According to DFT (PBEsol), orthorhombic Sr2Si (remark: doubtful: it includes the strain energy of another functional's geometry) has a ΔEf of -0.4 eV per atom. Experiment gives it a formation enthalpy of -119.1 kJ/mol, or -0.4115 eV/atom (powder, 298 K, Knudsen effusion mass spectrometry and weight loss). At the SCAN level, a sheet of GeSb2Te4 (R3m) (1 layer) (remark: doubtful: it includes the strain energy of another functional's geometry) shows a ΔEf of -0.1 eV per atom. At the DFT (PBEsol) level, CrSi (P213) shows a ΔEf of -0.4 eV per atom. Measurements on CrSi (P213) find a formation enthalpy of -15 kcal/mol (298 K). According to DFT (PBEsol), trigonal Fe5Mn (No. 164) has a ΔEf of 0.0 eV per atom.